Crystal & Symmetry & Case & Method & Remark & Result & measured \\
\hline
cubic ZnS & - & - & PBEsol+D3(BJ) & - & cell volume per atom 19 Å3/atom & volume 19.84 Å³/atom (diffraction) \\
trigonal CVMo & P-3m1, trigonal & 2 + 2 superlattice & PET-MAD-S 1.6 (machine-learned potential) & - & heat of formation -0.4 eV per atom & - \\
hexagonal Mn6CoNi & P-6m2, hexagonal & 2 + 2 superlattice & DFT (PBEsol) & - & D_calc 9.080 g/cc; mean distance to the closest neighbouring atom 2.412 Å; a-axis length 2.444 Å; c 31.61 Å; mean separation ⟨d⟩ between cobalt and its 12 closest neighbors 2.425 Å; mean separation ⟨d⟩ between nickel and its 12 closest neighbors 2.453 Å & - \\
monoclinic Co2TeSeS2 & Pm, monoclinic & 1 + 1 superlattice & MACE-MPA-0 (machine-learned potential) & - & Debye temperature from elastic constants 390.8 K & - \\
Mg2Cd2CoCu3 & P4mm & 1 + 1 superlattice & DFT (r2SCAN) & - & DOS near EF (about ±0.4 eV) 0.333 states/eV per atom; spin polarization ratio near the Fermi energy -13.80 %; GH 35.91 GPa; polycrystalline Young's modulus (Hill) 94.48 GPa; maximum zone-centre vibrational frequency of the computational cell 294.1 cm-1; maximum site-projected spin moment 1.726 μB & - \\
LiNbO3-type ZnTiO3 & R3c & - & DFT (PBEsol) & - & theoretical band gap 2.8 eV & ZnTiO3 (R-3): band gap 3.06 eV \\
SrCo2Ga & Pmmn & - & PBEsol+DMFT & - & maximum long-time d-shell magnetic moment in the paramagnetic phase 0.757 μB; maximum short-time (τ = 0) d-shell moment 1.526 μB; quasiparticle mass enhancement factor m*/mb 2.410 & - \\
TiNbAl2 & P4/mmm & 3 + 3 superlattice & DFT (r2SCAN) & - & D_calc 4.937 g/cc; mean distance to the closest neighbouring atom 2.817 Å; a-axis length 2.817 Å; c 24.77 Å; mean separation ⟨d⟩ between titanium and its 12 closest neighbors 2.835 Å; mean separation ⟨d⟩ between niobium and its 12 closest neighbors 2.868 Å & - \\
tetragonal AuZn3 & I4/mmm, tetragonal & - & DFT (PBEsol) & - & theoretical band gap 0.0 eV & AuZn3 (primitive cubic, Pm-3n): band gap 0 eV (a metal, no gap) \\
Na2ZnFeF6 & Amm2 & 2 + 2 superlattice & DFT (PBEsol) & - & cell volume per atom 11 Å3/atom & - \\
CoFe3PdNi & Pm & - & HSE12 & - & magnetization M 2.1 Bohr magnetons per atom & - \\
orthorhombic CrMnAs2 & Pmn2_1, orthorhombic & - & hybrid DFT (HSE06) & doubtful: it relaxed to a cell whose proportions differ from the given one's by over 8% & DOS near EF (about ±0.4 eV) 0.234 states/eV per atom; spin polarization ratio near the Fermi energy 82.10 %; maximum site-projected spin moment 4.157 μB & - \\
Sb2SSe2 & - & isolated sheet, two layers, turned 180°, Se over S & MGGAC & - & electron affinity χ 4.7 eV & - \\
trigonal BaSrMg2P2H2 & P3m1, trigonal & 1 + 1 superlattice & hybrid DFT (HSE06) & - & theoretical band gap 2.4 eV & - \\
cubic LaAlO3 & Pm-3m, cubic & - & DFT-LDA & - & cell volume per atom 11 Å3/atom & volume 11.11 Å³/atom (diffraction) \\
trigonal CaSn2Se3 & P-3m1, trigonal & - & DD-r²SCANH & - & theoretical band gap 0.8 eV & - \\